With r²SCAN+U, we obtain for Gd7Cu16MnO32 (space group P2) a modulus of elasticity in shear of 66 GPa and an E of 175 GPa. With SCAN, we obtain for Ir$_3$O (space group P-3, trigonal) an atomic volume of 14.6 Å3/atom. With r²SCAN, we obtain for the (101) surface of TaNbCu2Al2 (space group Amm2) a surface energy γ of 2.43 J/m^2. As measured, GaAsO4 (P3121) has a volume of 13.61 Å³/atom (173 K, diffraction). Calculations on gallium orthoarsenate (space group C222$_1$, orthorhombic) with r²SCAN+rVV10 yield an atomic volume of 14.0 Å3/atom. Calculations on PdTiF6 (space group R-3) with r²SCAN yield a modulus of elasticity in shear of 22 GPa and an E of 49 GPa. With GGA-PBEsol, we obtain for Sc7Pd39BeSn8Si (space group Imm2) a modulus of elasticity in shear of 57 GPa and an E of 151 GPa. Calculations on the V$_{\mathrm{Nb}}^{×}$ defect in NbNi$_2$Pd (space group I4/mmm, tetragonal) (Nb-rich chemical potentials) with r²SCAN+rVV10 yield a formation enthalpy of 2.76 eV. Calculations on the (102) surface of Hf2OsTl (space group P4/mmm) with r²SCAN yield a WF of 4.23 eV. Calculations on the (211) surface of SmDyAl2O6 (space group Pmn21) with r²SCAN yield a surface energy γ of 1.66 J/m^2. Calculations on full-Heusler Fe$_2$TiGe (compare: mixture) with LDA against the same mixture relaxed again yield a ΔE$_{LDA}$ vs. competing-phase mixture of -123 meV atom⁻¹. Calculations on WSi$_2$P$_4$ (space group P6$_3$/mmc, hexagonal) with r²SCAN yield a volumetric mass density of 4.50 g/cm3, a decomposition energy (negative if stable) of -18 meV atom⁻¹ and a cohesion energy of 4.71 eV/atom. With r²SCAN, we obtain for LaMgGe (space group P4/nmm) a maximum magnetic moment on an individual atom of 0.31 μ_B, a magnetisation μ$_{0M}$ of 0.13 T, an abs((N_↑ − N_↓)/(N_↑ + N_↓)) at E$_F$ of 14 % and an energetic preference for ferromagnetism over the lowest-lying alternative ordering of 16 meV per magnetic atom. With HSE, we obtain for SrSmInSeS3 (space group Pnma) (remark: 4f levels left out) a computed band gap E$_g$ of 2.37 eV. Calculations on BaCoSi (space group P4/nmm, tetragonal) with r²SCAN yield a magnetization M of 0.11 μB per atom. With HSE, we obtain for YTh$_2$GeSi$_4$ (space group Amm2, orthorhombic) a computed band gap E$_g$ of 0.00 eV. Calculations on Bi$_2$InTaO$_7$(011) surface (space group Imma, orthorhombic) with r²SCAN yield a surface energy γ of 0.66 J/m^2.